DFT results

formula	symmetry	system	theory	remark	result	expt.
tetragonal La2Ru2PbSi	P4mm	-	OFR2	-	density of states within about 0.2 eV of the Fermi level 0.879 states/eV per atom	-
monoclinic NaP3O8	C2/m	-	DFT (LDA)	-	energy of formation -2.3 eV per atom	-
monoclinic Sr2Ca2MgCdP4	Cm	under uniaxial strain of +2% in the [100] direction, other dimensions fixed	evGW0@PBEsol	-	computed band gap 2.0 eV	-
rhombohedral In2Al3AsP4	R3m	(0001) in-plane biaxial strain of +0.8%	DFT-PBEsol	-	computed smallest direct gap 1.072 eV	-
trigonal Sc6AsN5	P31m	-	DFT-r2SCAN	-	mean electron mass 1.04 electron masses	-
hexagonal Mn3S2Se	P6_3mc	-	revTPSS	-	largest spin moment on one atom 4.455 μB	-
MgCu5S5Se	P3m1	+1.5% biaxial strain in the (0001) plane, other dimensions held	DFT-HSE06	-	density of states within about 0.4 eV of the Fermi level 0.533 states/eV per atom	-
monoclinic Au6Si2O7	C2/m	cell parameters taken from Ag6Si2O7	AM05	-	density of states within about 0.4 eV of the Fermi level 0.173 states/eV per atom	-
trigonal AlPSiS	P3m1	-	r2SCAN+D3(BJ)	-	mean electron mass 0.52 electron masses	-
orthorhombic BeZnSeTe	Ima2	-	DFT-HSE06	-	mean electron mass 0.23 electron masses	-
tetragonal ordered Mg0.125Zn0.875Se	I-42m	-	DFT-r2SCAN	-	energy of formation -0.9 eV per atom	-
RuRhNiAg	Cmm2	on the lattice of RuRhNiCu	DFT-PBEsol	-	computed band gap 0.0 eV	-
tetragonal ordered Ta0.125Nb0.875	I4/mmm	-	GFN1-xTB (tight binding)	-	lowest optical phonon at the zone centre (negative if imaginary) 93.38 cm⁻¹	-
rock-salt TbTe	-	(110) in-plane biaxial strain of +2%	MACE-MPA-0 (machine-learned potential)	-	volume 30 Å³ per atom	unstrained TbTe (Fm-3m): volume = 28.89 Å³/atom (diffraction)
rhombohedral Ba2BiI	R-3m	-	DD-RSH-CAM	-	computed smallest direct gap 1.762 eV	-
orthorhombic Lu2TaN3O	Immm	-	DFT-r2SCAN	-	volume 13 Å³ per atom	-
tetragonal Na2Zn2AsP	P-4m2	-	PET-OMAD-S (machine-learned potential)	-	volume 19 Å³ per atom	-
C7H16F3NO3S	P-1	at 1 GPa	PBEsol+D3(BJ)	-	computed smallest direct gap 6.399 eV	-
cubic La2NiCu	Fm-3m	-	DFT-r2SCAN	-	computed band gap 0.0 eV	-
rhombohedral HgMg3S3Te	R3m	cell parameters taken from HgCd3S3Te	DFT-r2SCAN	-	elastic constant C33 72.09 GPa; elastic constant C44 15.90 GPa; Poisson's ratio (Hill average) 0.283; longitudinal speed of sound in a polycrystal 4.077 km/s; transverse speed of sound in a polycrystal 2.242 km/s; elastic Debye temperature 245.6 K	-
Sr3Bi2	R-3c	-	DD-r2SCANH	-	computed band gap 1.5 eV	-
Pb3HfMn2O9	P-3m1	-	DFT-HSE06	-	net moment 0.0 μB per atom	-
tetragonal Mg2SnSiAs4	I-4	(100) plane strained biaxially by +2%, remaining dimensions unchanged	DFT-HSE06	-	mean distance to the nearest neighbour 2.483 Å; shortest distance from Mg to its first shell of neighbours 2.639 Å; longest distance from Mg to its first shell of neighbours 2.677 Å	-
Sc5InN6	P4/mmm	-2% biaxial strain in the (001) plane	DFT-PBEsol	-	volume 11 Å³ per atom	-
rhombohedral AlH3	R-3c	under 20 GPa pressure	vdW-DF-C09	-	mean electron mass 0.35 electron masses	-
cubic perovskite SrNbO3	Pm-3m	+2% biaxial strain in the (001) plane	MACE-MPA-0 (machine-learned potential)	-	volume 14 Å³ per atom	unstrained SrNbO3 (Pnma): volume = 13.07 Å³/atom (diffraction)
TiAlB4	P6/mmm	-3% biaxial strain in the (11-20) plane	DFT-r2SCAN	-	lattice constant a 2.939 Å; lattice constant c 12.67 Å; density 4.065 g/cm³; mean distance to the nearest neighbour 1.886 Å; shortest distance from B to its first shell of neighbours 1.688 Å; longest distance from B to its first shell of neighbours 1.724 Å	-
orthorhombic IrCu4	Immm	-	DFT-PBEsol	without LO-TO splitting	top optical phonon 237 cm⁻¹	-
monoclinic TaWV2C4	C2/m	-	DFT-HSE06	-	computed band gap 0.0 eV	-
rhombohedral Hf2CrMn3	R-3m	(10-10) plane strained biaxially by +2.4%, remaining dimensions unchanged	DFT-PBEsol	doubtful	density of states within about 0.2 eV of the Fermi level 0.969 states/eV per atom; spin polarisation near the Fermi level 37.04 %; largest spin moment on one atom 1.127 μB; energy relative to the unstrained cell 21.15 meV/atom; mean in-plane stress, positive in tension 9.818 GPa	-
tetragonal LaCrCl2F4	I4/mmm	FM ordering	r2SCAN+rVV10	-	largest spin moment on one atom 2.531 μB	-
cubic TiMn2Ga	Fm-3m	-	DFT-PBEsol	doubtful	elastic Debye temperature 476.8 K	-